Computed values

Crystal, Symmetry, Case, experimental value, Functional, Remark, Result
GaAl4As5 (gallium aluminum arsenide), #119, -, -, HSE06, -, calculated smallest direct gap 2.152 eV
In2BiSbS4, #10, -, -, HISS, -, calculated smallest direct gap 0.257 eV
BaScLiSSe2, #63, -, -, HSE06, -, calculated smallest direct gap 2.394 eV
Zr3TiS8 (zirconium titanium sulfide), #166, -, -, HISS+SOC, -, calculated smallest direct gap 1.646 eV
calcium peroxide, #71, at 5 gigapascals, -, PBEsol, -, calculated smallest direct gap 2.418 eV
IrPTe, #29, -, -, mBJ, -, calculated smallest direct gap 1.733 eV
trirutile-type magnesium tantalate, -, +1.5% (001) biaxial strain, unstrained MgTa2O6 (P42/mnm): band gap = 4.28 eV (absorption edge in optical transmission), RS-DDH, -, calculated smallest direct gap 4.853 eV
B20 RuGe, P213, -0.5% uniaxial strain along [110], "unstrained RuGe (B20 cubic, P213): band gap = 0.15 eV (ceramic, electrical resistivity)", SCAN+rVV10, -, calculated smallest direct gap 0.310 eV
In2Ga3AsP4, #44, -, -, PBEsol0+SOC, -, calculated smallest direct gap 2.146 eV
ZrRu2Si (zirconium ruthenium silicide), #225, "under uniaxial strain of -3% in the [001] direction, other dimensions fixed", -, GW (G0W0 from r2SCAN), -, calculated smallest direct gap 0.750 eV
wurtzite ZnO, P63mc, +0.5% uniaxial strain along [1-100], "unstrained ZnO (wurtzite, P63mc): band gap = 3.2 eV", HSE06, -, calculated smallest direct gap 2.351 eV
InGaB3As5, #8, -, -, r2SCAN, -, calculated smallest direct gap 0.571 eV
In3ScAl2Sb6, Pmm2, -, -, HISS, -, calculated smallest direct gap 1.523 eV; hole effective mass mh* harmonically averaged over directions 0.265 m₀
MgAu2F8 (magnesium gold fluoride), #12, "(001) in-plane biaxial strain of -4.5%, no out-of-plane cell relaxation", -, PBE0, -, calculated smallest direct gap 4.618 eV
Rb2Cu2HfS4 (rubidium copper hafnium sulfide), #21, -, -, AM05, -, calculated smallest direct gap 2.422 eV
Li4OBr2, #139, -, -, PBEsol+D3, -, calculated smallest direct gap 4.615 eV
zinc-blende aluminum antimonide, -, -2% uniaxial strain parallel to [111], unstrained AlSb (F-43m): smallest direct gap = 2.22 eV, PBEsol, -, calculated smallest direct gap 1.372 eV
Mg2CdZnTe4 (magnesium cadmium zinc telluride), #25, -, -, GW (G0W0 from HSE06), -, calculated smallest direct gap 2.861 eV
Ga2AlAs3, C2221, -, -, HSE06, -, calculated smallest direct gap 1.835 eV
BeCd3Se4 (beryllium cadmium selenide), #121, -, -, HSE06, -, calculated smallest direct gap 2.053 eV
Ba3In2O6 (barium indium oxide), #139, -1% uniaxial strain parallel to [110], -, AM05, -, calculated smallest direct gap 1.524 eV
YSc2InN4, P4/mmm, "+2% biaxial strain in the (001) plane, other dimensions held", -, PBEsol, doubtful: the gap is so narrow that the bands may be crossed or inverted, calculated smallest direct gap 0.087 eV
CsY2TlSe4 (cesium yttrium thallium selenide), #187, -0.5% uniaxial strain parallel to [0001], -, HSE06, -, calculated smallest direct gap 3.063 eV
K2HgSnSe4, I-42m, -, -, HSE06, -, calculated smallest direct gap 2.447 eV